Simulation summary

r²SCAN predicts that the (010) surface of Cd3Se2S [Cmc21] (11.0 Å film) has an ionization energy of 6.03 eV.
GGA-PBE gives AlO3Y(11-20) [R-3c, no. 167] (t_film = 8.0 Å) an ionization energy of 6.37 eV.
GGA-PBEsol predicts that the (10-10) surface of CrF3 [R-3c] (5.7 Å film) has an ionization energy of 6.27 eV.
HSE06@PBE gives a sheet of 3R-S2W [R3m, no. 160] (4-layer slab) (remark: doubtful) an ionization energy of 5.09 eV. Experiment gives S2W (R3m) an ionisation energy of 5.74 eV (film, 1 layer).
GGA-PBEsol gives a sheet of GaIn5Se2Te4 an ionization energy of 5.52 eV.
GGA-PBE gives a (001) film of O4SiZr (thickness ~8 Å, S replacing the outermost O atoms) an ionization energy of 5.96 eV.
LDA predicts that a sheet of HfSe6Zr2 [R-3, no. 148] (2-layer slab) has an ionization energy of 5.69 eV.
PBE+D3 predicts that a sheet of ordered MgSbSe1.5S1.5 (remark: doubtful) has an ionization energy of 5.93 eV.
GGA-PBEsol predicts that a sheet of ordered BiSbTe2.5Se0.5 (remark: doubtful) has an ionization energy of 5.14 eV.
GGA-PBEsol predicts that a sheet of S6Sn2Ti [C2/m, no. 12] (1-layer-thick film) has an ionization energy of 6.36 eV.
LDA gives Pb3SeTe2(10-10) [P-3m1, no. 164] (t_film = 7.9 Å) an ionization energy of 4.94 eV.
r2SCAN+D3(BJ) gives a sheet of S2Se2SnZr [Pm, no. 6] (1-layer-thick film) (remark: doubtful) an ionization energy of 6.42 eV.
HSE predicts that a sheet of trigonal I3Sb (3-layer slab) has an ionization energy of 6.45 eV.
HSE06+D3(BJ) gives Bi2O2Se(101) [I4/mmm, no. 139] (t_film = 3.7 Å) an ionization energy of 5.58 eV. Experimentally, Bi2O2Se (I4/mmm) has an ionisation energy of 5.1 eV (n-type, valence band level).
TPSS gives BiSbSeTe2(010) [Cm, no. 8] (t_film = 6.4 Å) an ionization energy of 4.62 eV.
GGA-PBEsol gives ordered In0.5Ga0.5P0.5As0.5(11-20) [R3m, no. 160] (t_film = 8.3 Å) an ionization energy of 5.06 eV.